Calculated properties

Pb₃Sn₃S₄Se₂ [P3m1] by MACE-MPA-0 (machine-learned potential) -> V/N 27 Å^3/atom
C7H4BrNO [P21], at 1 GPa by HSE06+D3 -> V/N 11 Å^3/atom; vs experiment: C7H4BrNO (P21) at ambient pressure: volume = 11.71 Å³/atom (100 K, diffraction)
Ir₂AgZn₅ [I4/mmm], -0.5% uniaxial strain along [100] by DFT-r2SCAN -> V/N 14 Å^3/atom
Co₃Pt₄Cu₅ [P3m1] by DFT-PBEsol -> V/N 13 Å^3/atom
CaMgGe [P6̄2m], +1.6% uniaxial strain along [0001] by SOGGA11 -> V/N 25 Å^3/atom
FeCo₃Si₂ [Cm], Cm order with 38% unlike pairs by DFT-PBEsol -> V/N 10 Å^3/atom
carbon dioxide phase III by HSE06+D3 (remark: doubtful: two programs disagree under rVV10) -> V/N 15 Å^3/atom; vs experiment: CO2 (Pa-3): volume = 14.82 Å³/atom (150 K, diffraction)
YScCS [P6₃mc] by DFT-PBEsol -> V/N 17 Å^3/atom